* PbO (space group #225): r2SCAN cell volume per atom 17.7 Å³/atom; vs observed: PbO (P4/nmm): volume = 19.64 Å³/atom (2 K, diffraction)
* Ag2ScAlO4 (space group #187), superlattice, 2/2 stacking: r2SCAN enthalpy of formation -2.31 eV per atom
* NiAs-type ScTe, +2% biaxial strain parallel to (11-20), zero out-of-plane strain: r2SCAN wavenumber of the lowest-lying optical phonon at the Brillouin zone centre (negative if imaginary) 110.7 cm-1
* Ag5Pt (space group #47): LDA cell volume per atom 15.8 Å³/atom
* CoMo3 (space group #71): EAM (force field) bulk elastic modulus 184 GPa
* K2GaYO4 (space group #10): HISS+SOC (remark: without LO-TO splitting) highest optical phonon frequency at Γ 582 cm-1
* Hf2Ru (space group #123): HSE06 density of states within about 0.4 eV of the Fermi energy 0.549 states/eV per atom
* KN3 (space group #123): PBEsol directional harmonic mean hole mass ⟨1/m_h*⟩⁻¹ 1.946 m_e, C11 40.24 GPa, C12 5.60 GPa, C13 10.96 GPa, C33 94.09 GPa